DFT results

- HfSe2Br2 (C2/m): HSE03+SOC calculated lowest direct bandgap 1.900 eV
- OSbYZn (P4/nmm, tetragonal): evGW0@r²SCAN calculated lowest direct bandgap 1.325 eV
- Cd3Hg2S3Se2 (R3m, rhombohedral): HSE calculated lowest direct bandgap 0.798 eV
- Al2GaN3 (P3m1, trigonal), -2% biaxial strain in the (0001) plane: HSE calculated lowest direct bandgap 4.465 eV; vs measured: Al2GaN3 (alloy, P63mc): band gap = 4.87 eV (film, optical transmittance and reflectance)